[PET-OMAD-S (machine-learned potential)] In₂AlSb₃ (C2/m, monoclinic): volume = 25.3 Å³ per atom
[DFT-r2SCAN] Li2BaCrO4 (I-42m), on the lattice of Li2SrCrO4: shear modulus (Hill average) = 29.51 GPa, Young's modulus (Hill average) = 82.36 GPa, elastic constant C11 = 194.2 GPa, elastic constant C12 = 101.4 GPa, elastic constant C13 = 96.22 GPa, elastic constant C33 = 206.5 GPa
[HSE06+D3] YBr₃ (yttrium bromide) (R3̄, rhombohedral): theoretical band gap = 5.26 eV
[rVV10] C₁₄H₈S₆ (P2₁/c, monoclinic), pressurized to 1 GPa: volume = 12.1 Å³ per atom [experiment: C14H8S6 (P21/c) at ambient pressure: volume 13.42 Å³/atom (298 K, diffraction)]
[CHGNet 0.3.0 (machine-learned potential)] Ni₄ZnO₈ (R3̄m, rhombohedral): volume = 10.7 Å³ per atom
[DFT-HSE06] MnVSe3 (P21/m), +2.25% biaxial strain in the (001) plane: net magnetic moment = 0.00 μB per atom
[DFT-PBEsol] Pd2Cd (P63/mmc): density of states within about 0.2 eV of the Fermi level = 0.346 states/eV per atom
[optB88-vdW] Au₂AgSn₄ (R3̄m, rhombohedral): theoretical band gap = 0.00 eV
[MS0] Hf2Cr3Si (P63/mmc) (remark: doubtful: it includes the strain energy of another functional's geometry): formation energy = -0.15 eV per atom
[MACE-MPA-0 (machine-learned potential)] Sc3HfCo4 (Pmmm), +1.5% biaxial strain in the (001) plane: volume = 15.6 Å³ per atom
[DFT (LDA)] HfTa3Si2Ge2 (Pm) (remark: doubtful: it includes the strain energy of another functional's geometry): formation energy = -0.41 eV per atom
[DFT-PBEsol] Au₂CuBi (P4/mmm, tetragonal): theoretical band gap = 0.00 eV
[HISS+SOC] Pt₅CuSi (P4/mmm, tetragonal): density of states within about 0.2 eV of the Fermi level = 0.497 states/eV per atom
[SCAN+rVV10] MnFe₂PtNi₂ (P4mm, tetragonal) (remark: doubtful: it includes the strain energy of another functional's geometry): formation energy = -0.26 eV per atom
[DFT (LDA)] N (nitrogen) (P6₃/mmc, hexagonal), -1% biaxial strain parallel to (0001): mean electron effective mass = 1.51 electron masses
[r²SCAN+D3(BJ)] C₆N₄ (tetracyanoethylene) (P2₁/c, monoclinic): theoretical band gap = 2.29 eV